DFT results

According to r²SCAN, lithium stannate (Li2SnO3) in No. 65 has a volume of 10.3 Å³/atom.
According to GGA-PBEsol, BN in Fm-3m has a volume of 5.3 Å³/atom. As measured, BN (F-43m) has a volume of 5.91 Å³/atom (diffraction).
According to PBEsol+SOC, CaCd5 in No. 191 has a density of states within about 0.2 eV of the Fermi level of 0.377 states/eV per atom.
According to HSE, Cd5S3Se2 in I-4m2 (-2% uniaxial strain along [001]) has a theoretical smallest direct gap of 1.784 eV, an energy relative to the unstrained cell of 0.920 meV/atom and a uniaxial stress, positive in tension of -0.530 GPa.